Simulation summary

- anti-Ruddlesden–Popper Ba4As2O: an optimally tuned hybrid with spin-orbit coupling calculated band gap Eg 1.37 eV
- orthorhombic thallium zinc chloride TlZnCl3 [Cmcm]: hybrid DFT (HSE06) calculated band gap Eg 4.16 eV
- rhombohedral Lu1 Se1 Te1 Tl1 [R3m]: r2SCAN+rVV10 calculated band gap Eg 1.04 eV
- orthorhombic Ac3 N3 O4 [Cmmm]: r2SCANh calculated band gap Eg 4.11 eV
- tetragonal NaN3 (sodium azide) [I4/mcm]: hybrid DFT (HSE06) calculated band gap Eg 4.95 eV
- cubic K3SbS4 (potassium tetrathioantimonate) [I-43m]: HSEsol calculated band gap Eg 3.39 eV
- monoclinic H1 I1 O2 Pb2 [C2/m]: hybrid DFT (HSE06) calculated band gap Eg 2.87 eV
- tetragonal BaZnO2 (barium zinc oxide) [I-42d]: HSEsol calculated band gap Eg 4.01 eV
- hexagonal As4 I1 O6 Rb1 [P6/mmm]: DD-r2SCANH with spin-orbit coupling calculated band gap Eg 4.48 eV
- trigonal Mg2FeH6 (dimagnesium iron hexahydride) [P-3m1]: hybrid DFT (HSE06) calculated band gap Eg 3.56 eV
- BeO [Pbam]: DFT (r2SCAN) calculated band gap Eg 8.32 eV; vs experiment: BeO (wurtzite, P63mc): band gap = 10.6 eV
- monoclinic calcium thorium iodide Ca2ThI6 [P21/m]: r2SCAN+rVV10 calculated band gap Eg 0.34 eV
- tetragonal lanthanum copper germanide LaCu2Ge2 [I4/mmm]: DFT (PBE) calculated band gap Eg 0.00 eV
- trigonal magnesium zirconium bromide Mg2ZrBr6 [P3m1], start: r²SCAN: GW (G0W0 from r2SCAN) calculated band gap Eg 1.79 eV
- CeMg [P4/mmm]: DFT (r2SCAN) calculated band gap Eg 0.00 eV; vs experiment: CeMg (CsCl type, Pm-3m): band gap = 0 eV (a metal, no gap)
- orthorhombic ordered Ba0.5Sr0.5I2 [Pmc21]: r2SCAN+rVV10 calculated band gap Eg 3.68 eV
- rhombohedral potassium lithium arsenide KLi2As [R-3m]: DD-r2SCANH with spin-orbit coupling calculated band gap Eg 1.55 eV
- orthorhombic Er1 I1 S1 [Pmmn]: hybrid DFT (HSE06) (remark: 4f levels left out) calculated band gap Eg 3.39 eV
- tetragonal potassium zinc phosphide KZn4P3 [P4/mmm]: hybrid DFT (HSE06) calculated band gap Eg 1.07 eV
- triclinic ordered AuI2.5Br0.5 [P1]: r2SCAN+rVV10 calculated band gap Eg 0.34 eV
- orthorhombic KBeF3 (potassium trifluoroberyllate) [P212121]: hybrid DFT (HSE06) calculated band gap Eg 9.41 eV
- layered LiVO2: hybrid DFT (HSE06) calculated band gap Eg 2.36 eV
- orthorhombic Br1 C1 N2 Sc1 [Pmma]: hybrid DFT (HSE06) calculated band gap Eg 2.65 eV
- Heusler LiAg2Sn [Fm-3m]: DFT (PBE) calculated band gap Eg 0.00 eV